According to GGA-PBEsol, a 2D sheet of Bi3SbSe3Te3 has a length of lattice vector a of 4.193 Å, a lattice parameter b of 7.267 Å and a z_max − z_min of the atomic positions of 7.439 Å.
At the r²SCAN level, CrSi2-type HfSn2 shows a length of lattice vector a of 5.511 Å and a lattice parameter c of 7.625 Å. Experimentally, it has a = 5.487, c = 7.625 Å.